DFT results

Compound, Space group, System, measured, Method, Remark, Result
tetragonal Ba2NiP2, I4/mmm, external pressure of 1 GPa, -, r2SCAN, -, electron spin polarization in an energy window around EF -65.43 %; maximum site-projected spin moment 0.988 μB
rhombohedral Mn3Cr5Fe3Si5, R3m, -, -, PBEsol, doubtful, electron spin polarization in an energy window around EF 43.27 %; maximum site-projected spin moment 2.064 μB
cubic Sr2CoPO6, Fm-3m, -, -, r2SCAN, -, electron spin polarization in an energy window around EF -100 %; elastic modulus C44 103.7 GPa; maximum site-projected spin moment 2.941 μB
tetragonal FePt4Pd, P4/mmm, uud state, -, PBEsol, -, electron spin polarization in an energy window around EF 0.00 %
cubic Ni3Ag, Pm-3m, -, -, OFR2, -, electron spin polarization in an energy window around EF -67.41 %; maximum site-projected spin moment 0.534 μB
FeCo4Pt, P6/mmm, -, -, r²SCAN+rVV10, -, electron spin polarization in an energy window around EF -63.48 %; maximum site-projected spin moment 3.048 μB
tetragonal AgNi2VS4, P-42m, "+2% equibiaxial strain in (001), other strain components zero", -, v2-sregTM, -, electron spin polarization in an energy window around EF -83.45 %; maximum site-projected spin moment 0.655 μB
Nb2Re2STe7, P3m1, -, -, PBEsol, doubtful, electron spin polarization in an energy window around EF 4.20 %
triclinic Pt7Ni4, P-1, -, -, r2SCAN, -, electron spin polarization in an energy window around EF -46.28 %; maximum site-projected spin moment 1.020 μB
cubic Sr2HfMoO6, Fm-3m, with the lattice vectors of Ba2HfMoO6, -, rMS-RPBEl, -, electron spin polarization in an energy window around EF 99.98 %; maximum site-projected spin moment 1.624 μB
orthorhombic CePtIn2, Cmcm, -, -, r2SCAN, -, electron spin polarization in an energy window around EF 62.65 %; maximum site-projected spin moment 0.870 μB
rhombohedral Mn2Ni3, R-3m, "biaxial ε∥ = -3.6%, (10-10) plane", -, PBEsol, -, electron spin polarization in an energy window around EF -24.67 %; mean in-plane stress (negative in compression) -19.05 GPa
rhombohedral CsPrS2, R-3m, -, -, BEEF-vdW, -, electron spin polarization in an energy window around EF 100 %
cubic RbReF6, Fm-3m, -, -, LDA, -, electron spin polarization in an energy window around EF 100 %; maximum site-projected spin moment 1.480 μB
orthorhombic Mn2Ni3Au3, Pmmm, -, -, r2SCAN, doubtful, electron spin polarization in an energy window around EF -30.88 %
cubic quadruple perovskite SrMn7O12, -, "biaxial ε∥ = -1%, (001) plane", -, r2SCAN, doubtful: two programs disagree under PBEsol, electron spin polarization in an energy window around EF 99.94 %
NbV3Se6Te2, P3m1, on the lattice of NbZr3Se6Te2, -, r²SCAN+D3(BJ), -, electron spin polarization in an energy window around EF 33.21 %; maximum site-projected spin moment 1.545 μB
monoclinic RuNi2Cu5, C2/m, -, -, r2SCAN, -, electron spin polarization in an energy window around EF -27.66 %; maximum site-projected spin moment 1.528 μB
ErAgTe2, P-421m, at 4 GPa, -, PBEsol, -, electron spin polarization in an energy window around EF -79.77 %; maximum site-projected spin moment 2.595 μB
orthorhombic Ni2Cu3, Immm, "biaxial ε∥ = -1%, (100) plane", -, SCAN+rVV10, doubtful, electron spin polarization in an energy window around EF -56.62 %
tetragonal Fe3Co2, I4/mmm, -, "Fe0.6Co0.4 (alloy): magnetic anisotropy constant 0.0045 MJ/m³ (293 K, K1)", PBEsol, -, "electron spin polarization in an energy window around EF -41.71 %; maximum site-projected spin moment 2.531 μB; magnetocrystalline anisotropy energy (MAE, easy axis positive) -0.059 meV/atom; MAE per unit volume (positive for easy-axis anisotropy) -0.868 MJ/m³; orbital contribution to the magnetic moment of the most magnetic element 0.049 μB"
orthorhombic nickel sesquioxide, Cmcm, -, -, r2SCAN, doubtful, electron spin polarization in an energy window around EF -86.85 %
Co2Sn3, P-4c2, "+2% biaxial strain in the (001) plane, other dimensions held", -, PBEsol, doubtful, electron spin polarization in an energy window around EF -14.17 %; maximum site-projected spin moment 0.604 μB; ΔE vs. the undeformed cell 11.36 meV/atom
monoclinic HfVSe2Te2, Cm, -, -, r²SCAN+D3(BJ), -, electron spin polarization in an energy window around EF 52.59 %; modulus of rigidity (Hill average) 18.47 GPa; Hill-averaged Young's modulus 46.39 GPa; maximum site-projected spin moment 1.638 μB; Poisson's ratio (Voigt–Reuss–Hill average) 0.256
hexagonal Ni8CuAu3, P-6m2, -, -, PBEsol, doubtful, electron spin polarization in an energy window around EF -41.94 %
pyrochlore Lu2V2O7, Fd-3m, -, "ordered moment 0.95 μB (powder, for V, 5 K, SQUID saturation moment per V)", PBEsol, -, electron spin polarization in an energy window around EF 97.82 %; maximum site-projected spin moment 1.001 μB
tetragonal V2CoNiSi2, P-4m2, "biaxial ε∥ = -1%, (001) plane", -, mBEEF, doubtful, electron spin polarization in an energy window around EF 87.00 %
L21 MnCo2Al, -, -, -, WC, -, electron spin polarization in an energy window around EF 61.08 %; maximum site-projected spin moment 2.563 μB
Gd3S2F4, I4/mmm, -, -, WC, -, electron spin polarization in an energy window around EF -97.93 %; maximum site-projected spin moment 6.715 μB
cubic iron, Fm-3m, -, -, GW (G0W0@PBE), -, electron spin polarization in an energy window around EF -10.93 %
orthorhombic Ru3CoAgAl4, Fmm2, "biaxial ε∥ = +1.2%, (001) plane", -, PBEsol, -, electron spin polarization in an energy window around EF -31.71 %; maximum site-projected spin moment 1.577 μB; ΔE vs. the undeformed cell 2.354 meV/atom; mean in-plane stress (negative in compression) 2.254 GPa
tetragonal MnCu4Hg5, P4/mmm, -, -, rSCAN, doubtful, electron spin polarization in an energy window around EF -11.31 %